InGa4P5 [R3m] was studied in GGA-PBEsol, where its volume equals 21.1 Å³ per atom.

Within GGA-PBEsol, Pt4SiGe [Cmmm] is found to have a volume of 15.9 Å³ per atom.

Within MACE-MPA-0 (machine-learned potential), hexaboron monoxide (B6O) [R-3m] is found to have a volume of 7.2 Å³ per atom. When B6O (R-3m) is measured, the volume is 7.37 Å³/atom (diffraction).

Ru3Ag [P4/mmm] was studied in MACE-MPA-0 (machine-learned potential), where its volume equals 14.8 Å³ per atom.